DFT results

Crystal, Symmetry, Case, Functional, Result, measured
orthorhombic In₂GaP₃, "Cmc2₁, #36", -, DFT (LDA), V/N 23.0 Å^3/atom, -
monoclinic BiSbSeTe₂, "Cm, #8", "(010) slab, 8.5 Å thin film", DFT-PBEsol, electron affinity (EA) 4.30 eV, -
rhombohedral Sn₂SeTe, "R3̄m, #166", "(112̄0) slab, 4.3 Å thin film", DFT-HSE06, theoretical bandgap 1.51 eV, -
La3Y3TaNbO14, P1, -, SevenNet-0 (machine-learned potential), shear sound speed (polycrystalline) 3.237 km/s; Debye temperature from elastic constants 439.4 K, -
trigonal GaAl₅N₆, "P31m, #157", "point defect As_N (site 1 of 3), 1 of 18 replaced", DFT-PBE, lattice parameter a 5.521 Å; lattice parameter c 5.148 Å; mean dopant–neighbour distance over the 4 closest atoms 2.270 Å; relative change in mean atomic volume 4.771 %, -
orthorhombic La₂PtAu, "Amm2, #38", "(010) slab, 5.9 Å thin film", optB88-vdW, D(E) averaged from about 0.2 eV below to about 0.2 eV above E_F 0.815 states/eV per atom, -
rhombohedral InSe, "R3m, #160", "two-dimensional (2D) nanosheet, 2L", PBEsol+D3(BJ), theoretical bandgap 1.00 eV, "InSe (gamma, layered, R3m): optical gap = 1.9 eV (few layers, 2 layers, photoluminescence)"
monoclinic Li₂TiO₃, "C2/c, #15", "(010) slab, 4.3 Å thin film", revPBE, electron affinity (EA) 3.50 eV, -
orthorhombic Ta₂O₅, "Cmmm, #65", "(100) slab, 5.8 Å thin film", DFT-PBE, theoretical bandgap 2.32 eV, bulk Ta2O5 (phase not stated): band gap = 3.9 eV
orthorhombic Ge₂N₂O, "Cmc2₁, #36", "(010) slab, 5.8 Å thin film", RPBE, ionisation energy 6.19 eV, -
orthorhombic Ti₂VC₃, "Immm, #71", "(001) slab, 4.5 Å thin film", DFT-r2SCAN, D(E) averaged from about 0.2 eV below to about 0.2 eV above E_F 0.517 states/eV per atom, -
trigonal In₂GaAlN₄, "P3m1, #156", "(112̄0) slab, 6.7 Å thin film", HSE06@PBE, ionisation energy 6.19 eV, -